Relaxed structures from a DFT study of Hf on Zn's site in ZnSe (F-43m)

They can include metastable forms and reference structures, such as a clean host or a free molecule. Learned potentials proposed many of the starting structures, and made any amorphous part.

A periodic cell (HfSe27Zn26, charge -1, atomic moments summing to 0.6 μB), relaxed in r2SCAN with forces of up to 0.13 eV/Å left:
54
Lattice="-8.4998 0 8.4998 0 8.4998 8.4998 -8.4998 8.4998 0" pbc="T T T"
Zn -2.498 2.621 0.24
Zn -0.786 2.003 2.006
Zn -5.663 2.861 2.838
Zn -8.489 5.7 2.817
Se -7.079 7.123 4.224
Se -4.248 4.287 4.255
Se -9.982 9.885 4.286
Zn -2.928 8.448 5.521
Zn -8.421 2.95 5.551
Zn -2.8 2.889 5.654
Zn -5.673 5.713 5.653
Zn -14.152 8.502 5.74
Zn -8.494 8.552 5.66
Zn -11.351 5.618 5.78
Se -7.067 4.285 7.077
Se -9.885 7.097 7.081
Se -4.259 7.111 7.081
Se -12.684 9.949 7.075
Se -7.067 9.944 7.083
Se -9.893 12.783 7.095
Zn -5.562 2.912 8.445
Zn -14.068 5.621 8.495
Zn -2.862 5.646 8.485
Zn -8.474 5.733 8.527
Zn -11.293 8.518 8.504
Zn -5.679 8.547 8.52
Zn -8.492 11.349 8.499
Hf -8.683 0.261 8.571
Se -12.686 7.073 9.917
Se -9.894 9.932 9.941
Se -15.327 9.958 9.908
Se -12.756 12.793 9.947
Se -7.077 12.772 9.921
Se -9.824 4.407 10.003
Se -7.04 7.103 9.951
Se -4.285 9.893 9.982
Se -10.059 15.55 9.995
Zn -14.074 8.485 11.331
Zn -11.339 11.353 11.33
Zn -11.286 5.709 11.359
Zn -8.481 8.511 11.353
Zn -14.265 14.109 11.45
Zn -11.47 16.947 11.481
Se -12.787 9.978 12.743
Se -15.665 12.657 12.734
Se -9.923 12.81 12.722
Se -9.865 7.08 12.784
Se -7.039 9.921 12.769
Se -12.815 15.492 12.869
Zn -14.162 11.496 14.199
Zn -16.876 14.148 14.163
Se -10.006 9.992 15.243
Se -12.622 12.629 15.733
Se -15.547 15.591 15.671
